r2SCAN meta-GGA run on hexagonal SrCo2In9 (20-21) surface in P6/mmm, NSP calculation finished: work function = 4.02 eV
r2SCAN meta-GGA run on monoclinic Na2ZnPtO4 in P2/m finished: density = 7.03 g/cm³, energy above competing phases = 19 meV/atom, cohesive energy = 3.98 eV/atom
Meep, on r²SCAN run on Sc5S7 in C2/m finished: wire-grid extinction ratio at 365 nm = 22.1 dB, wire-grid transmittance at 365 nm = 69 %
r²SCAN+rVV10 run on otavite (CdCO3) in R-3c finished: bulk modulus = 111 GPa; vs experimental value: bulk modulus 97 GPa
the bands' velocities (r²SCAN, with PBEsol's spin-orbit correction) run on hexagonal Ba3Ir in P63/mcm finished: plasma energy in r2SCAN, with any correction for spin-orbit coupling = 2.37 eV
r²SCAN+rVV10 run on tetragonal LiLaCl4 in I41/a finished: formation energy = -2.60 eV/atom
r²SCAN's bands fitted to HSE06's (with spin-orbit coupling) run on ThPtSn in F-43m finished: band gap of the bands used, in HSE06 with spin-orbit coupling = 0.95 eV
HSE06 hybrid DFT run on monoclinic ordered GeTe0.75Se0.25 in P2/c finished: calculated least direct gap = 0.67 eV
r2SCAN meta-GGA run on SrAl2As2O7 in R32 finished: volume = 15.4 Å³/atom
r²SCAN+rVV10 run on orthorhombic ordered CdTe0.75Se0.25 in Pmm2 finished: lattice thermal conductivity in its best direction at 300 K by the Boltzmann equation in r2SCAN = 3.88 W/(m K)
r²SCAN+rVV10 run on monoclinic Sc5GeSe5 (001) surface in C2/m finished: surface energy = 0.89 J/m2
HSE06 hybrid DFT run on Ga3AlSb4 in P-43m finished: highest vibration at Γ, without the longitudinal shift, in HSE06 = 320 cm⁻¹, strength of the strongest infrared line in HSE06 = 615 km/mol per formula unit, strength per volume of all the infrared lines in HSE06 = 4.51 km/mol per Å³, share of the strongest infrared line in the strength of all, in HSE06 = 59 %, frequency of the strongest infrared line in HSE06 = 219 cm⁻¹
HSE06 hybrid DFT run on RbBa4Sb3O in I4/mcm finished: calculated least direct gap = 1.66 eV
r2SCAN meta-GGA run on tetragonal Fe2Ir (102) surface in I4/mmm finished: work function = 4.59 eV
r²SCAN+rVV10 run on tetragonal Bi2O2Te (001) surface in I4/mmm finished: surface energy = 0.65 J/m2
r²SCAN, with independent particles run on cubic AgCdSb in F-43m finished: film's extinction coefficient k at 365 nm = 3.27, film's refractive index n at 365 nm = 1.83
vdW-DF3-opt2 run on rhombohedral HgPb2Sb2 in R-3m finished: formation energy = 0.08 eV/atom
an optimally tuned hybrid with spin-orbit coupling run on LiNbO3-type LiTaO3 finished: calculated band gap = 5.94 eV; vs experimental value: band gap 4.53 eV (powder, diffuse reflectance)
r²SCAN+rVV10 run on tetragonal Zn2GeSe4 (102) surface in I-42m finished: surface energy = 0.59 J/m2
r2SCAN meta-GGA run on tetragonal Sr3SiO5 (101) surface in I4/mcm (remark: may be polar) finished: surface energy = 1.38 J/m2
Boltzmann equation in r²SCAN+U run on alpha-FeSO4 (remark: without scattering by spins) finished: ratio of the best direction's lattice thermal conductivity to the worst's at 300 K by the Boltzmann equation in r2SCAN+U = 1.38, lattice thermal conductivity in its worst direction at 300 K by the Boltzmann equation in r2SCAN+U = 4.97 W/(m K), mean lattice thermal conductivity in r2SCAN+U at 300 K = 5.59 W/(m K)
r²SCAN+rVV10 run on DySbTe3 in R3m (remark: 4f moments left out) finished: net magnetic moment = 0.00 μB/atom
r2SCAN meta-GGA run on TiIn in P4/mmm finished: net magnetic moment = 0.00 μB/atom
r2SCAN meta-GGA run on GaTaO4 in Pnc2 finished: bulk modulus = 215 GPa